Calculated properties

1. K2HgSiSe4 (I-42m): DFT (r2SCAN) average volume per atom 28 Å3/atom
2. CuPN2 (I-42d), -3.6% uniaxial strain along [001]: DFT (PBEsol) average volume per atom 9 Å3/atom
3. Mo2RhAl (Pmmm): DFT (r2SCAN) average volume per atom 15 Å3/atom
4. ScPdSi (P63/mmc): DFT (r2SCAN) average volume per atom 16 Å3/atom
5. LaYMgAl (Imm2): DFT (r2SCAN) average volume per atom 27 Å3/atom
6. VGeP (P4/nmm): HISS average volume per atom 14 Å3/atom
7. alpha-Sn (Fd-3m), +2.4% biaxial strain in the (001) plane: r2SCAN+rVV10 average volume per atom 36 Å3/atom; vs observed: unstrained Sn (Fd-3m): volume = 34.19 Å³/atom (diffraction)
8. TaPd (P4/nmm), -0.8% axial strain in the [100] direction: SevenNet-0 (machine-learned potential) average volume per atom 17 Å3/atom
9. Sc<sub>2</sub>ZrIn (P4/mmm), (001) in-plane biaxial strain of +2%: mBEEF average volume per atom 23 Å3/atom
10. Mg<sub>4</sub>ZnS<sub>3</sub>Se<sub>2</sub> (R3m), (0001) in-plane biaxial strain of +0.5%: LDA+U average volume per atom 23 Å3/atom
11. FeMn3B2 (Fmm2), +2% biaxial strain in the (001) plane: HSE12s average volume per atom 9 Å3/atom
12. ZrTiCo<sub>2</sub>Si<sub>2</sub> (Imma): HSE12s average volume per atom 14 Å3/atom
13. TiAuAg2 (I4/mmm): hybrid DFT (HSE06) (remark: doubtful: it relaxed to a cell whose proportions differ from the given one's by over 8%) average volume per atom 18 Å3/atom
14. Ba<sub>2</sub>Cd<sub>2</sub>Au<sub>4</sub>ZnCu (C222): DFT (PBEsol) average volume per atom 23 Å3/atom
15. MnP-type PdSi (Pnma), (100) in-plane biaxial strain of -3.6%: DFT (PBEsol) average volume per atom 14 Å3/atom; vs observed: unstrained PdSi (Pnma): volume = 14.51 Å³/atom (diffraction)
16. MgZn<sub>5</sub>S<sub>3</sub>Se<sub>3</sub> (P3m1): DFT (r2SCAN) average volume per atom 22 Å3/atom
17. Ba2HFI2 (P-4m2), +0.8% uniaxial strain along [110]: DFT (r2SCAN) average volume per atom 29 Å3/atom
18. Ba<sub>3</sub>Mg<sub>2</sub>Cu<sub>2</sub>P<sub>4</sub> (P-3m1): Hartree-Fock average volume per atom 27 Å3/atom
19. WTi<sub>3</sub>CN (Amm2): HISS average volume per atom 12 Å3/atom
20. ZnO (R3m): DFT (r2SCAN) average volume per atom 12 Å3/atom; vs observed: ZnO (P63mc): volume = 11.90 Å³/atom (293 K, diffraction)
21. Sr<sub>2</sub>FeTaO<sub>6</sub> (Fm-3m): SCAN (remark: not the ground state) average volume per atom 13 Å3/atom; vs observed: Sr2FeTaO6 (P21/c): volume = 12.57 Å³/atom (diffraction)
22. PbSe<sub>2</sub> (I4/mcm), (001) in-plane biaxial strain of +1.5%: vdW-DF3-opt2 average volume per atom 27 Å3/atom
23. Na<sub>2</sub>GeBr<sub>3</sub>Cl (Amm2): DFT (r2SCAN) average volume per atom 29 Å3/atom
24. MoCo<sub>3</sub>Si<sub>4</sub> (R3): DFT (LDA) average volume per atom 12 Å3/atom